Computed values

| crystal | symmetry | system | theory | remark | theoretical band gap Eg [eV] | measured |
|---|---|---|---|---|---|---|
| corundum-type In2O3 (0001) | - | 7.3 Å thick film | HSE06@PBE | - | 3.1 | bulk In2O3 (corundum type, R-3c): band gap = 3.0 eV (approximate) |
| Ge1 Sn1 W1 (100) | No. 12 | 8.6 Å thick film | DFT (PBEsol) | - | 0.0 | - |
| cubic TiS2 | Fd-3m | (001) surface, 12.0 Å film | r2SCAN meta-GGA | doubtful: so small a gap may close between the k-points | 0.0 | TiS2 (P-3m1): band gap = 0.3 eV (give or take 0.1, an indirect gap, at an unstated temperature, by angle-resolved photoemission, on a nearly stoichiometric sample) |
| Sb2 Se1 Te2 | No. 160 | sheet, number of layers: 1 | HSE06@PBE | - | 1.2 | bulk Sb2 Se1 Te2 (alloy, R-3m): band gap = 0.42 eV (98 K, FTIR) |